PET-OMat-S+D3(BJ) (machine-learned potential) predicts that Zn2CdS3 (P63mc) has a mean atomic volume of 21 Å³ per atom. vdW-DF3-opt2 gives MgCa2Se3 (P-3m1) a mean atomic volume of 24 Å³ per atom. When TiO2 (Pbca) is measured, the volume is 10.72 Å³/atom (diffraction). r2SCAN gives brookite titanium dioxide a mean atomic volume of 11 Å³ per atom. HSE06 gives Pt2NaSe3 (R-3m) a mean atomic volume of 23 Å³ per atom.